Task: estimate the evGW0@PBEsol result for trigonal NaIrS2 (space group P-3m1).
Answer: calculated VBM–CBM gap 1.9 eV

Q: What does PBEsol0 give for TiSn3S8 (space group R-3m) (+1% biaxial strain in the (11-20) plane)?
A: The calculated VBM–CBM gap is 2.0 eV.

Task: estimate the r2SCAN result for monoclinic Cr3WB4 (space group Pc) ((001) in-plane biaxial strain of -1.2%).
Answer: calculated VBM–CBM gap 0.0 eV

Task: estimate the HSE06 result for orthorhombic RbScGaF7 (space group Amm2).
Answer: calculated VBM–CBM gap 7.2 eV

Q: What does r2SCAN give for K2NiF4-type Ca2GeO4 (under uniaxial strain of +1.5% in the [110] direction, other dimensions fixed)?
A: The calculated VBM–CBM gap is 3.8 eV.

Q: What does r2SCAN give for monoclinic W3Cu2Al4 (space group C2/m) (at the lattice parameters of Ti3Cu2Al4)?
A: The calculated VBM–CBM gap is 0.0 eV.

Q: What does WC give for cubic NbNi2 (space group Fd-3m)?
A: The calculated VBM–CBM gap is 0.0 eV.

Experiment gives CdZnSe2 (alloy, F-43m) a band gap of 2.1 eV (experimental value quoted from Adachi's 2009 compilation).
Q: What does r2SCAN give for CdZnSe2 (space group Amm2)?
A: The calculated VBM–CBM gap is 0.0 eV.

Q: What does DD-r2SCANH give for triclinic C18H22Al2O4Se2 (space group P-1) (P = 2 GPa)?
A: The calculated VBM–CBM gap is 6.1 eV.

Q: What does PBEsol give for Mo2CAs (space group Pmm2)?
A: The calculated VBM–CBM gap is 0.0 eV.

Q: What does PBEsol give for MoIr2Co (space group Ama2)?
A: The calculated VBM–CBM gap is 0.0 eV.

Task: estimate the r2SCAN result for trigonal SiSeO (space group P31).
Answer: calculated VBM–CBM gap 3.1 eV

Task: estimate the PBEsol result for Ca2BiTaO6 (space group C2/m).
Answer: calculated VBM–CBM gap 2.2 eV

Task: estimate the rMS-RPBEl result for ZrWCoSi2 (space group I-4m2).
Answer: calculated VBM–CBM gap 0.0 eV

Task: estimate the AM05+SOC result for Mo2CrRhN (space group P4/mmm).
Answer: calculated VBM–CBM gap 0.0 eV

Task: estimate the r2SCAN0 result for orthorhombic Hf2SnGeO8 (space group Pmmm).
Answer: calculated VBM–CBM gap 4.9 eV

Q: What does AM05 give for trigonal Ag2Si3 (space group P-3m1)?
A: The calculated VBM–CBM gap is 0.0 eV.

In experiments on unstrained Ca3SiO (Imma), the band gap is 0.87 eV (powder, diffuse reflectance).
Task: estimate the HSE06 result for orthorhombic Ca3SiO (space group Imma) (uniaxial strain ε = +1% along [010]).
Answer: calculated VBM–CBM gap 0.6 eV

Task: estimate the r2SCAN result for CuAl6 (space group C2/m) (at 15 GPa).
Answer: calculated VBM–CBM gap 0.0 eV

Experimentally, ZnAl2S4 (Fd-3m) has a band gap of 3.5 eV (single crystal, 300 K, optical absorption edge).
Q: What does B1WC give for trigonal ZnAl2S4 (space group P-3m1)?
A: The calculated VBM–CBM gap is 1.7 eV.

Task: estimate the PBEsol+SOC result for monoclinic Co2Pt2Ni3 (space group C2/m).
Answer: calculated VBM–CBM gap 0.0 eV

Q: What does r2SCAN0 give for Ga4BPAs4 (space group Imm2)?
A: The calculated VBM–CBM gap is 1.8 eV.

Measurements on PbO (orthorhombic, Pbcm) at ambient pressure find a band gap of 2.67 eV (300 K, indirect).
Task: estimate the HSE06 result for β-PbO (space group Pbcm) (P = 1 GPa).
Answer: calculated VBM–CBM gap 2.9 eV

Q: What does LAK give for HfTiTa2Si8 (space group P2) (+2.25% shear strain between [001] and [010])?
A: The calculated VBM–CBM gap is 0.0 eV.